Task: estimate the r2SCAN+U result for Ag3NiF6 (space group No. 51).
Answer: total magnetic moment per atom 0.00 μ_B/atom

Q: What does HSE06 give for Lu2HgTe4 (space group No. 164)?
A: The theoretical direct gap E_g^dir is 0.59 eV.

Task: estimate the HSE06 result for Li3HgN (space group No. 221).
Answer: theoretical band gap 0.00 eV

Q: What does r2SCAN give for TiPt (space group No. 63)?
A: The volume is 16.1 Å^3/atom.
Experiment gives TiPt (Pm-3m) a volume of 16.26 Å³/atom (diffraction).

Q: What does r2SCANh give for Ba2Sr2Nb2O9 (space group No. 164)?
A: The heat of formation is -3.17 eV/atom.

Q: What does r2SCAN+rVV10 give for antifluorite K2ReBr6?
A: The theoretical band gap is 1.54 eV.

Q: What does r2SCAN give for MnPtF6 (space group No. 148)?
A: The total magnetic moment per atom is 0.00 μ_B/atom.

Task: estimate the PBEsol+DMFT at 600 K with a fixed double counting, paramagnetic result for Ti4CoNi5Sn4 (space group No. 121) (double counting: fixed, kelvin: 600).
Answer: theoretical paramagnetic-phase band gap from dynamical mean-field theory 0.0 eV, effective mass enhancement from dynamical mean-field theory 1.8, coefficient of the T-linear electronic heat capacity per formula unit in DMFT 34.7 mJ/(mol K²), maximum persistent local magnetic moment along one axis in the paramagnetic state (DMFT) 0.9 μB and largest DMFT instantaneous on-site magnetic moment (z component) 1.63 μB

Task: estimate the PBE result for Sc5Ga3 (space group No. 193).
Answer: theoretical band gap 0.00 eV

Task: estimate the r2SCAN result for Ra2SiO4 (space group No. 12).
Answer: D_calc 7.37 g/cm3 and cohesive energy E_c 5.80 eV/atom

Task: estimate the r2SCAN result for NaSrOsTcO6 (space group P21).
Answer: theoretical band gap 0.81 eV

Task: estimate the DD-r2SCANH with spin-orbit coupling result for BaP2N4 (space group No. 119).
Answer: minimum direct energy gap less the fundamental gap with the dielectric-dependent hybrid DD-r²SCANH 0.00 eV

Task: estimate the r2SCAN+U result for MgZnFe4O8 (space group No. 160).
Answer: volume 10.6 Å^3/atom

Task: estimate the r2SCAN+U result for KVF6 (space group Fm-3m).
Answer: heat of formation -2.96 eV/atom

Task: estimate the PBE result for TiNbSb (space group I4/mmm).
Answer: heat of formation -0.38 eV/atom

Task: estimate the r2SCAN result for CrBrCl (space group No. 31).
Answer: D_calc 3.61 g/cm3, energy relative to competing phases 16 meV atom⁻¹ and cohesive energy E_c 3.23 eV/atom

Task: estimate the r2SCANh result for Cu2(PO4)F (space group Fddd).
Answer: total magnetic moment per atom 0.00 μ_B/atom

Q: What does r2SCAN+rVV10 give for FeO (space group No. 119)?
A: The volume is 11.5 Å^3/atom.
In the lab, FeO (R-3m) shows a volume of 10.04 Å³/atom (12 K, diffraction).

Task: estimate the PBE result for Be5Al3B4 (space group No. 121).
Answer: total magnetic moment per atom 0.00 μ_B/atom

Task: estimate the PBE result for RbClO4 (space group No. 63).
Answer: D_calc 2.42 g/cm3 and cohesive energy E_c 3.09 eV/atom
Experiment gives RbClO4 (orthorhombic, Pnma) a density of 3.014 g/cm³ (single crystal).

Task: estimate the r2SCAN result for Tm5AuN3 (space group P4/mmm).
Answer: D_calc 11.75 g/cm3, energy relative to competing phases 104 meV atom⁻¹ and electronic density of states at the Fermi level N(E_F) 0.39 per eV per atom

Q: What does r2SCAN give for PbHgF4 (space group No. 140)?
A: The volume is 15.9 Å^3/atom.

Task: estimate the r2SCAN result for Li2Si2O5 (space group No. 41).
Answer: D_calc 2.52 g/cm3, energy relative to competing phases 7 meV atom⁻¹ and cohesive energy E_c 5.79 eV/atom
As measured, Li2Si2O5 (amorphous) has a density of 2.347 g/cm³.

Q: What does r2SCAN give for Cs4PtCN2 (space group No. 123) (spin-unpolarized)?
A: The heat of formation is -0.33 eV/atom.

Q: What does r2SCAN+rVV10 give for K2MnBr6 (space group No. 225)?
A: The maximum local moment m_max is 3.15 μB, the μ_0M is 0.00 T and the energy advantage of parallel spin alignment over the best alternative arrangement is -7 meV per magnetic atom.

Q: What does r2SCAN give for GdBiV2O8 (space group No. 82)?
A: The D_calc is 6.63 g/cm3, the energy relative to competing phases is 12 meV atom⁻¹ and the cohesive energy E_c is 5.87 eV/atom.

Q: What does r2SCAN+D4 give for NH4N5S4O (space group No. 12)?
A: The D_calc is 2.09 g/cm3 and the energy relative to competing phases is 378 meV atom⁻¹.

Q: What does r2SCAN give for Na2BaWO5 (space group No. 40)?
A: The G is 18.8 GPa and the Young's modulus is 51 GPa.

Task: estimate the r2SCAN result for CuMnVO5 (space group No. 15).
Answer: D_calc 4.36 g/cm3, energy relative to competing phases 49 meV atom⁻¹ and cohesive energy E_c 5.16 eV/atom

Task: estimate the r2SCAN+rVV10 result for ZrCl3 (space group No. 2).
Answer: volume 23.9 Å^3/atom
Measurements on ZrCl3 (C2/m) find a volume of 40.84 Å³/atom (diffraction).

Q: What does PBE give for K3LiPd2O6 (space group No. 12) (spin-unpolarized)?
A: The D_calc is 4.63 g/cm3 and the cohesive energy E_c is 3.58 eV/atom.

Q: What does r2SCAN give for Ba2CoF6 (space group Fm-3m)?
A: The maximum local moment m_max is 2.57 μB, the μ_0M is 0.00 T and the energy advantage of parallel spin alignment over the best alternative arrangement is -1 meV per magnetic atom.